First-principles data

[r2SCAN] Cd₂SnGeN₄ (I4̄) (remark: without LO-TO splitting): highest phonon wavenumber at q = 0 (without LO–TO splitting) = 733 cm-1
[PET-OMAD-S (machine-learned potential)] BaCaGa intermetallic (I4mm) (remark: without LO-TO splitting): highest phonon wavenumber at q = 0 (without LO–TO splitting) = 147 cm-1
[PET-MAD-S 1.6 (machine-learned potential)] In2Ga2AlAs5 (R3m) (remark: without LO-TO splitting): highest phonon wavenumber at q = 0 (without LO–TO splitting) = 367 cm-1
[HSE06] VTaGe4 (C2/m), at 10 GPa (remark: without LO-TO splitting): highest phonon wavenumber at q = 0 (without LO–TO splitting) = 290 cm-1
[N12] Hf₂Ge₂SeS (P4mm) (remark: without LO-TO splitting): highest phonon wavenumber at q = 0 (without LO–TO splitting) = 263 cm-1
[PBEsol] lanthanum nickel zinc carbide (La₂NiZnC) (P4/mmm) (remark: without LO-TO splitting): highest phonon wavenumber at q = 0 (without LO–TO splitting) = 788 cm-1
[LDA] Sc₂SeTe (R3̄m) (remark: without LO-TO splitting): highest phonon wavenumber at q = 0 (without LO–TO splitting) = 267 cm-1
[PBEsol] Sr₂ZnTe₂F₂ (P4̄m2) (remark: without LO-TO splitting): highest phonon wavenumber at q = 0 (without LO–TO splitting) = 273 cm-1
[PBEsol] barium indium aluminum germanide (BaInAlGe₂) (P3m1) (remark: without LO-TO splitting): highest phonon wavenumber at q = 0 (without LO–TO splitting) = 253 cm-1
[PBEsol] beryllium cadmium zinc sulfide (BeCdZn₂S₄) (Amm2) (remark: without LO-TO splitting): highest phonon wavenumber at q = 0 (without LO–TO splitting) = 492 cm-1
[PBEsol] Zn2Al2O5 (Ima2) (remark: without LO-TO splitting): highest phonon wavenumber at q = 0 (without LO–TO splitting) = 797 cm-1
[r2SCAN] ilmenite-type MgGeO₃, +3% biaxial strain in the (10-10) plane, other dimensions held (remark: without LO-TO splitting): highest phonon wavenumber at q = 0 (without LO–TO splitting) = 674 cm-1; vs measured: unstrained MgGeO3 (R-3): highest zone-centre phonon 719 cm⁻¹ (powder, 293 K, Raman spectroscopy)